DFT results

chalcopyrite MgSiP2 / HSEsol / lattice parameter a: 5.700 Å / c: 10.094 Å; vs expt.: a = 5.718 Å (chalcopyrite, 298 K)
Pb3Bi(PO4)3 [Cc] / RPBE / mean atomic volume: 16 Å³ per atom
Co2TiSi [Fm-3m] / HSEsol / formation energy: -0.8 eV atom⁻¹; vs expt.: formation enthalpy -245.6 kJ/mol (powder, 298 K, high-temperature direct synthesis calorimetry)
Y3Ga5O12 [Ia-3d] / RPBE / aggregate shear modulus: 75.9 GPa / aggregate Young's modulus: 193 GPa / isotropic Poisson ratio ν: 0.271 / elastic stiffness coefficient c11: 231 GPa / elastic stiffness coefficient c12: 95.3 GPa / elastic stiffness coefficient c13: 95.3 GPa; vs expt.: shear modulus 92 GPa (garnet, single crystal, average from measured elastic constants, Brillouin scattering), Young's modulus 235 GPa (garnet, single crystal, average from measured elastic constants, Brillouin scattering), Poisson's ratio 0.28 (garnet, single crystal, average from measured elastic constants, Brillouin scattering), C11 287 GPa (single crystal), C12 117.3 GPa (garnet, single crystal, 300 K)
B3 AlSb / SCAN / bulk modulus K: 56 GPa; vs expt.: bulk modulus 59.3 GPa (sphalerite, 300 K, from elastic constants, ultrasonic wave propagation)
tausonite (SrTiO3) / r2SCAN / highest Γ-point phonon frequency including LO-TO splitting: 772 cm⁻¹
Rb2ZrF6 [P-3m1] / HSEsol / formation energy: -3.6 eV atom⁻¹
YAl2 [Fd-3m] / optB86b-vdW / bulk modulus K: 83 GPa; vs expt.: bulk modulus 80 GPa
RuO2 [Pa-3] / revPBE / bulk modulus K: 265 GPa; vs expt.: bulk modulus 399 GPa (cubic Pa-3)
Tl2SnS3 [C2/m], on the r2SCAN+rVV10 structure / r²SCAN0 / theoretical band-gap energy: 2.2 eV; vs expt.: band gap 1.44 eV (indirect)
cubic Na2S / PET-OMat (a learned potential that was trained on PBE), at its own relaxed structure and not DFT's / mean atomic volume: 24 Å³ per atom; vs expt.: volume 23.39 Å³/atom (diffraction)
L12-ordered Mn3Ir / r²SCANh / mean atomic volume: 15 Å³ per atom